Computed values

In6PAs2Sb3 (P3m1) was studied in PET-OMat-S (machine-learned potential), where its shear modulus (VRH average) equals 19.91 GPa, its VRH Young's modulus equals 51.60 GPa, its C11 equals 71.00 GPa, its C12 equals 29.37 GPa, its C13 equals 24.47 GPa and its C33 equals 80.33 GPa.

BCT-zinc(II) oxide was studied in r²SCAN+rVV10, where its shear modulus (VRH average) equals 32.57 GPa, its VRH Young's modulus equals 90.69 GPa, its energy relative to zinc blende equals 29.53 meV per atom, its νH equals 0.392 and its longitudinal sound velocity vl (polycrystalline) equals 5.764 km/s. In experiments on ZnO (P63mc), the Young's modulus is 123 GPa, the Poisson's ratio is 0.345 (isotropic average of measured elastic constants) and the longitudinal speed of sound is 6.33 km/s. In experiments on ZnO (zincite, P63mc), the shear modulus is 44.2 GPa (polycrystal, 298 K, 99% dense, ultrasonic interferometry).

Ag5AuSn2 (Pm, no. 6) was studied in PET-OMat-S (machine-learned potential), where its shear modulus (VRH average) equals 16.64 GPa and its VRH Young's modulus equals 46.40 GPa.

Within SevenNet-l3i5 (machine-learned potential), La2CH (R-3m) is found to have a shear modulus (VRH average) of 26.10 GPa, a VRH Young's modulus of 67.40 GPa, a C11 of 100.5 GPa, a C12 of 37.31 GPa, a C13 of 34.36 GPa and a C33 of 76.29 GPa.

Within GFN1-xTB (tight binding), Al5NP4 (R3m, no. 160) is found to have a shear modulus (VRH average) of 35.01 GPa, a VRH Young's modulus of 90.38 GPa, a C11 of 125.4 GPa, a C12 of 52.51 GPa, a C13 of 38.56 GPa and a C33 of 137.7 GPa.

Within MACE-MPA-0 (machine-learned potential), Mg2ZrO4 (Imma, no. 74) is found to have a shear modulus (VRH average) of 69.02 GPa, a VRH Young's modulus of 177.8 GPa, a νH of 0.288, a longitudinal sound velocity vl (polycrystalline) of 7.654 km/s, a transverse wave speed cT in a polycrystalline solid of 4.177 km/s and an elastic Debye temperature θD of 602.1 K.

Ga2Al4NAs5 (P3m1) was studied in PET-OMAD-S (machine-learned potential), where its shear modulus (VRH average) equals 23.15 GPa, its VRH Young's modulus equals 63.06 GPa, its C11 equals 102.1 GPa, its C12 equals 81.26 GPa, its C13 equals 39.99 GPa and its C33 equals 158.2 GPa.

Within PET-OMat-S (machine-learned potential), Zr2NbRu3Si3 (Amm2) is found to have a shear modulus (VRH average) of 91.36 GPa and a VRH Young's modulus of 236.5 GPa.

Ga4Te2SeS (Pm, no. 6) was studied in MACE-MPA-0 (machine-learned potential), where its shear modulus (VRH average) equals 13.75 GPa, its VRH Young's modulus equals 36.31 GPa, its νH equals 0.320, its longitudinal sound velocity vl (polycrystalline) equals 3.350 km/s, its transverse wave speed cT in a polycrystalline solid equals 1.724 km/s and its elastic Debye temperature θD equals 187.2 K.

Within Stillinger-Weber (force field), Cd2ZnSe3 (I-4m2) is found to have a shear modulus (VRH average) of 29.92 GPa, a VRH Young's modulus of 76.48 GPa, a C11 of 106.3 GPa, a C12 of 29.70 GPa, a C13 of 39.42 GPa and a C33 of 87.50 GPa.

NaBiSeTe (R3m, no. 160) was studied in PBEsol, where its shear modulus (VRH average) equals 18.78 GPa, its VRH Young's modulus equals 47.36 GPa, its C11 equals 67.87 GPa, its C12 equals 20.49 GPa and its C13 equals 20.87 GPa.

SrMnO3 (Pm-3m) (at 4.5 GPa) was studied in MACE-MPA-0 (machine-learned potential), where its shear modulus (VRH average) equals 93.58 GPa, its VRH Young's modulus equals 231.3 GPa, its C11 equals 259.8 GPa, its C12 equals 88.88 GPa, its C44 equals 99.44 GPa and its νH equals 0.236.

In2GaAlSb4 (P-4m2, no. 115) was studied in MACE-MPA-0 (machine-learned potential), where its shear modulus (VRH average) equals 20.60 GPa, its VRH Young's modulus equals 53.68 GPa, its C11 equals 78.97 GPa, its C12 equals 19.39 GPa, its C13 equals 37.21 GPa and its C33 equals 62.74 GPa.

Hf3Si3N8 (R3, no. 146) was studied in PET-MAD-S 1.6 (machine-learned potential), where its shear modulus (VRH average) equals 80.81 GPa, its VRH Young's modulus equals 206.2 GPa, its C11 equals 239.0 GPa, its C12 equals 84.53 GPa, its C13 equals 94.79 GPa and its C33 equals 392.1 GPa.

Within PET-OMat-S (machine-learned potential), NbMo2CN2 (P-6m2) is found to have a shear modulus (VRH average) of 213.3 GPa, a VRH Young's modulus of 529.0 GPa, a C11 of 604.2 GPa, a C12 of 202.3 GPa, a C13 of 170.6 GPa and a C33 of 767.4 GPa.

LuYSi2O7 (C2/c, no. 15) was studied in SevenNet-l3i5 (machine-learned potential), where its shear modulus (VRH average) equals 61.84 GPa, its VRH Young's modulus equals 162.5 GPa, its νH equals 0.314, its longitudinal sound velocity vl (polycrystalline) equals 6.758 km/s, its transverse wave speed cT in a polycrystalline solid equals 3.519 km/s and its elastic Debye temperature θD equals 497.8 K.